Simulation summary

Al2S3 (I41md), neutral S vacancy (2-fold site), 40-atom cell | DFT-HSE06 | calculated widest gap near the Fermi level: 3.709 eV | calculated gap between filled and empty levels: 3.709 eV [measured: undoped Al2S3 (wurtzite): band gap 4.1 eV (298 K)]
Mg3Zn4O7 (Imm2), F substituting for O (site 4 of 4), 1 in 14 | DFT-HSE06 | calculated widest gap near the Fermi level: 2.814 eV | calculated gap between filled and empty levels: 0.000 eV
Rb2AsP2 (Fmmm), neutral As vacancy, 30-atom cell | DFT-r2SCAN (remark: doubtful) | calculated widest gap near the Fermi level: 0.254 eV
CdZn7S8 (Pm), Al_Zn center (site 4 of 7), 1 in 14 | r2SCAN+SOC | calculated widest gap near the Fermi level: 2.363 eV | calculated gap between filled and empty levels: 0.000 eV
Zn6SSe2Te3 (P3m1) | PBE0 | calculated widest gap near the Fermi level: 2.107 eV | calculated gap between filled and empty levels: 2.107 eV
K4CdCl6 (R-3c) | DFT-HSE06 | calculated widest gap near the Fermi level: 5.464 eV | calculated gap between filled and empty levels: 5.464 eV
Na5PuO6 (C2/m), S_O center (site 1 of 2), 1 in 18 | B3PW91 | calculated widest gap near the Fermi level: 2.891 eV | calculated gap between filled and empty levels: 2.891 eV | net spin moment of the cell: 3 μB | largest spin moment on one atom: 1.595 μB
MgZn2O3 (Pmn21) | optB86b-vdW | calculated widest gap near the Fermi level: 1.302 eV | calculated gap between filled and empty levels: 1.302 eV [measured: MgZn2O3 (alloy, P63mc): band gap 3.99 eV (film, optical transmission)]
InAl5As6 (R3), neutral As vacancy (site 1 of 4), 24-atom cell | DFT-HSE06 (remark: doubtful) | calculated widest gap near the Fermi level: 0.844 eV | net spin moment of the cell: 1 μB
MgNb2O6 (P21/c), V_O (q = 0) center (site 3 of 3), 36-atom cell | DFT-PBEsol | calculated widest gap near the Fermi level: 2.728 eV | calculated gap between filled and empty levels: 0.000 eV [measured: undoped MgNb2O6 (Pbcn): optical gap 4.2 eV (single crystal, 15 K, optical absorption edge)]
SnGe2Si5 (I-42m), Sb substituting for Si (next to 4 Si), 1 in 25 | DFT-r2SCAN | calculated widest gap near the Fermi level: 0.726 eV | calculated gap between filled and empty levels: 0.000 eV
CaLa2RuO6 (P21/c), Ag_Ca center, 1 in 4 | r2SCANh (remark: doubtful: the run may have ended in a false, metastable or unconverged electronic or spin state) | calculated widest gap near the Fermi level: 0.523 eV | calculated gap between filled and empty levels: 0.000 eV
LaLuCu2O2Se2 (P4mm) | DFT-HSE06 | calculated widest gap near the Fermi level: 2.078 eV | calculated gap between filled and empty levels: 2.078 eV
CuHgInTe3 (Cm), neutral Te interstitial, 36-atom cell | HISS | calculated widest gap near the Fermi level: 0.943 eV | calculated gap between filled and empty levels: 0.943 eV
Pb2Cd5Te7 (P1), V_Te (q = 0) center (site 7 of 7), 28-atom cell | rev-vdW-DF2 | calculated widest gap near the Fermi level: 0.941 eV | calculated gap between filled and empty levels: 0.941 eV
HMnCl3, sheet | DFT-PBEsol | calculated widest gap near the Fermi level: 1.574 eV | calculated gap between filled and empty levels: 1.574 eV
post-perovskite MgSiO3, Re_Mg center, 16.7% Re | DFT-HSE06 | calculated widest gap near the Fermi level: 2.866 eV | calculated gap between filled and empty levels: 2.216 eV | net spin moment of the cell: 1 μB | largest spin moment on one atom: 0.605 μB [measured: undoped MgSiO3 (enstatite, Pbca): band gap 8.8 eV (300 K, normal-incidence specular reflectance)]
SrCu2O2 (I41/amd), Ti_Sr center, 1 in 6 | DFT-HSE06 (remark: doubtful) | calculated widest gap near the Fermi level: 0.865 eV [measured: undoped SrCu2O2 (tetragonal, I41/amd): band gap 3.3 eV (direct)]
BaFeS2O8 (P-3), Cu_i (q = 0) center, 36-atom cell | DFT-HSE06 (remark: doubtful) | calculated widest gap near the Fermi level: 2.492 eV
In2Al2PAs3 (P3m1) | DFT-HSE06 | calculated widest gap near the Fermi level: 1.314 eV | calculated gap between filled and empty levels: 1.314 eV
Sc2In3AlN6 (Pmm2) | DFT-HSE06 | calculated widest gap near the Fermi level: 2.094 eV | calculated gap between filled and empty levels: 2.094 eV
SrV3O7 (Pmmn) | r2SCAN+rVV10 | calculated widest gap near the Fermi level: 1.355 eV | calculated gap between filled and empty levels: 1.355 eV
Tl2ZrBr6 (C2/m), Cd_Tl center, 1 in 8 | DFT-r2SCAN | calculated widest gap near the Fermi level: 1.900 eV | calculated gap between filled and empty levels: 0.594 eV
SnSi5N8 (Pm), B_Si center (site 5 of 5), 1 in 10 | r2SCANh | calculated widest gap near the Fermi level: 2.652 eV | calculated gap between filled and empty levels: 1.026 eV | net spin moment of the cell: 1 μB | largest spin moment on one atom: 0.547 μB
Ga5Al2As3Sb4 (Imm2), neutral As-on-Sb antisite (next to 1 Al and 3 Ga), 28-atom cell | HISS | calculated widest gap near the Fermi level: 1.025 eV | calculated gap between filled and empty levels: 1.025 eV
EuBrI (Pnma) | DD-RSH-CAM | calculated widest gap near the Fermi level: 4.355 eV | calculated gap between filled and empty levels: 4.355 eV | largest spin moment on one atom: 7.002 μB
InAl6P4As3 (R3m) | DFT-HSE06 | calculated widest gap near the Fermi level: 1.877 eV | calculated gap between filled and empty levels: 1.877 eV
FeAs2O (Pmc21) | DFT-HSE06 | calculated widest gap near the Fermi level: 1.518 eV | calculated gap between filled and empty levels: 1.518 eV | largest spin moment on one atom: 3.323 μB
RbScS2O8 (P-3) | DD-RSH-CAM | calculated widest gap near the Fermi level: 9.882 eV | calculated gap between filled and empty levels: 9.882 eV
SiCl2 (Pnma) | HSE06+D3(BJ) | calculated widest gap near the Fermi level: 2.796 eV | calculated gap between filled and empty levels: 2.796 eV
GeS2 (P42/nmc) | DD-PBE0 | calculated widest gap near the Fermi level: 2.526 eV | calculated gap between filled and empty levels: 2.526 eV [measured: GeS2 (phase not stated): band gap 3.4 eV]
NaLi2InF6 (R3), V_Li (q = 0) center (site 2 of 2), 40-atom cell | r2SCAN+D3(BJ) | calculated widest gap near the Fermi level: 6.249 eV | calculated gap between filled and empty levels: 0.000 eV